[HSE06+D3] β-TeO2 [Pbca], at 2 GPa: cell volume per atom = 14.7 Å³/atom; vs experiment: TeO2 (Pbca) at ambient pressure: volume 15.36 Å³/atom (diffraction)
[PET-OMat-S (machine-learned potential)] Co3Ni [I4/mmm]: G_VRH = 95.04 GPa, modulus of elasticity (Hill average) = 241.5 GPa, elastic stiffness c11 = 246.0 GPa, elastic stiffness c12 = 137.7 GPa, elastic stiffness c13 = 141.3 GPa, elastic stiffness c33 = 246.6 GPa
[DFT-LDA] Ni2AuAl [P4/mmm]: density of electronic states g(E) within roughly 0.2 eV on either side of the Fermi level = 0.500 states/eV per atom, average Fermi velocity = 4.988 10⁵ m/s
[r2SCAN meta-GGA] GdNi4Ga2Al [R-3m]: density of electronic states g(E) within roughly 0.2 eV on either side of the Fermi level = 0.489 states/eV per atom, spin polarization near the Fermi level = -12.84 %, largest on-site spin moment = 6.869 μB
[HSE06 hybrid DFT] HgSnZn2Te4 [C2/m]: calculated band gap Eg = 0.00 eV
[HSE06 hybrid DFT] Zr2Ta3Cr [R-3m]: calculated band gap Eg = 0.00 eV
[rMS-RPBEl] 2H-NbS2 (remark: doubtful: it includes the strain energy of another functional's geometry): energy relative to the R3m phase = -20.47 meV/atom
[SCAN+rVV10] KSmS2 [R-3m]: net magnetization = 1.25 μB per atom